{"formula": "TlHF2", "sg": "R-3m", "case": "+0.5% uniaxial strain along [0001]", "xc": "DFT (r2SCAN)", "remark": "without LO-TO splitting", "highest Γ-point phonon frequency [1/cm]": 1206}
{"formula": "TaVPt2Al2", "sg": "P-4m2, No. 115", "xc": "DFT (r2SCAN)", "remark": "without LO-TO splitting", "highest Γ-point phonon frequency [1/cm]": 345}
{"formula": "NbRhGe", "sg": "F-43m", "case": "+0.5% uniaxial strain along [110]", "xc": "DFT (PBEsol)", "remark": "without LO-TO splitting", "highest Γ-point phonon frequency [1/cm]": 248}
{"formula": "Heusler Co2MnGa", "case": "-2% (111) biaxial strain", "xc": "PET-OMat-S (machine-learned potential)", "remark": "without LO-TO splitting", "highest Γ-point phonon frequency [1/cm]": 287, "measured": "Co2MnGa (Fm-3m): highest zone-centre phonon = 260 cm⁻¹ (film, room-temperature infrared reflectance and transmittance)"}
{"formula": "V4Ga2CN", "sg": "P-3m1, No. 164", "xc": "DFT (PBEsol)", "remark": "without LO-TO splitting", "highest Γ-point phonon frequency [1/cm]": 726}
{"formula": "Mg3ZnO4", "sg": "P3m1", "xc": "DFT (PBEsol)", "remark": "without LO-TO splitting", "highest Γ-point phonon frequency [1/cm]": 639}
{"formula": "MgHg3SeSTe2", "sg": "Pm", "xc": "DFT (PBEsol)", "remark": "without LO-TO splitting", "highest Γ-point phonon frequency [1/cm]": 301}
{"formula": "CoCu2", "sg": "C2/m", "xc": "DFT (PBEsol)", "remark": "without LO-TO splitting", "highest Γ-point phonon frequency [1/cm]": 284}
{"formula": "TiAu2", "sg": "I4/mmm, No. 139", "case": "-2.4% (100) biaxial strain", "xc": "DFT (PBEsol)", "remark": "without LO-TO splitting", "highest Γ-point phonon frequency [1/cm]": 245}
{"formula": "CdHg2Zn2Se5", "sg": "I-4m2, No. 119", "case": "-2% (001) biaxial strain", "xc": "PET-OMat-S (machine-learned potential)", "remark": "without LO-TO splitting", "highest Γ-point phonon frequency [1/cm]": 208}
{"formula": "In4Pd4BiSb3", "sg": "P-43m, No. 215", "xc": "hybrid DFT (HSE06)", "remark": "without LO-TO splitting", "highest Γ-point phonon frequency [1/cm]": 163}
{"formula": "Sc2Te", "sg": "I4/mmm, No. 139", "case": "+3% (001) biaxial strain", "xc": "DFT (r2SCAN)", "remark": "without LO-TO splitting", "highest Γ-point phonon frequency [1/cm]": 265}
{"formula": "MnNi5", "sg": "Cmmm", "case": "+1.12% shear strain between [100] and [010]", "xc": "MACE-MPA-0 (machine-learned potential)", "remark": "without LO-TO splitting", "highest Γ-point phonon frequency [1/cm]": 250}
{"formula": "AlB2-type hafnium diboride", "sg": "P6/mmm, No. 191", "case": "+2.25% (10-10) biaxial strain", "xc": "WC", "remark": "without LO-TO splitting", "highest Γ-point phonon frequency [1/cm]": 822}
{"formula": "MgPt6Pd", "sg": "Fm-3m, No. 225", "xc": "SG4", "remark": "without LO-TO splitting", "highest Γ-point phonon frequency [1/cm]": 291}
{"formula": "Sn3PtS7Te", "sg": "R3m", "xc": "DFT (r2SCAN)", "remark": "without LO-TO splitting", "highest Γ-point phonon frequency [1/cm]": 331}
{"formula": "HfPdGa2", "sg": "P4/mmm, No. 123", "xc": "DFT (r2SCAN)", "remark": "without LO-TO splitting", "highest Γ-point phonon frequency [1/cm]": 216}
{"formula": "2H-vanadium disulfide", "xc": "rVV10", "remark": "without LO-TO splitting", "highest Γ-point phonon frequency [1/cm]": 403, "measured": "VS2 (P-3m1): highest zone-centre phonon = 390 cm⁻¹ (powder, 5 K, far-infrared absorption in a CsI pellet)"}
{"formula": "GeSn2", "sg": "P3m1, No. 156", "xc": "GFN1-xTB (tight binding)", "remark": "without LO-TO splitting", "highest Γ-point phonon frequency [1/cm]": 232}
{"formula": "tricalcium aluminate", "sg": "I4/mmm, No. 139", "case": "pressure: 6 GPa", "xc": "DFT (PBEsol)", "remark": "without LO-TO splitting", "highest Γ-point phonon frequency [1/cm]": 783}
{"formula": "bismuth tribromide", "sg": "C2/m, No. 12", "xc": "rev-vdW-DF2", "remark": "without LO-TO splitting", "highest Γ-point phonon frequency [1/cm]": 161}
{"formula": "zinc blende cuprous bromide", "case": "pressure: 1 GPa", "xc": "DFT (PBEsol)", "remark": "without LO-TO splitting", "highest Γ-point phonon frequency [1/cm]": 153, "measured": "CuBr (F-43m) at ambient pressure: highest zone-centre phonon = 138 cm⁻¹ (single crystal, 80 K, Raman)"}
{"formula": "CrAu3", "sg": "Pm-3m, No. 221", "case": "lattice fixed to that of CrIr3", "xc": "DFT (PBEsol)", "remark": "without LO-TO splitting", "highest Γ-point phonon frequency [1/cm]": 291}
{"formula": "Ba2AgP", "sg": "R-3m", "xc": "DFT (r2SCAN)", "remark": "without LO-TO splitting", "highest Γ-point phonon frequency [1/cm]": 198}
{"formula": "HfNbCSn", "sg": "P-6m2, No. 187", "xc": "PET-MAD-S 1.6 (machine-learned potential)", "remark": "without LO-TO splitting", "highest Γ-point phonon frequency [1/cm]": 580}
{"formula": "IrIn2", "sg": "C2/m, No. 12", "case": "+1.5% (001) biaxial strain", "xc": "DFT (PBEsol)", "remark": "without LO-TO splitting", "highest Γ-point phonon frequency [1/cm]": 181}
{"formula": "C15 NbCr2", "sg": "Fd-3m", "xc": "SevenNet-l3i5 (machine-learned potential)", "remark": "without LO-TO splitting", "highest Γ-point phonon frequency [1/cm]": 360}
{"formula": "CClF3", "sg": "Cmc21", "xc": "r2SCAN+D3(BJ)", "remark": "without LO-TO splitting", "highest Γ-point phonon frequency [1/cm]": 1170}
{"formula": "Cu2InAlSe3S", "sg": "P1, No. 1", "xc": "HISS", "remark": "without LO-TO splitting", "highest Γ-point phonon frequency [1/cm]": 420}
{"formula": "Cs2Li4PSb", "sg": "Pmm2, No. 25", "xc": "PBEsol+D3(BJ)+SOC", "remark": "without LO-TO splitting", "highest Γ-point phonon frequency [1/cm]": 474}
{"formula": "Ag2HgSnSe4", "sg": "I-42m", "xc": "rev-vdW-DF2", "remark": "without LO-TO splitting", "highest Γ-point phonon frequency [1/cm]": 206}
{"formula": "CaP2", "sg": "P2_1/m, No. 11", "xc": "DFT (r2SCAN)", "remark": "without LO-TO splitting", "highest Γ-point phonon frequency [1/cm]": 415}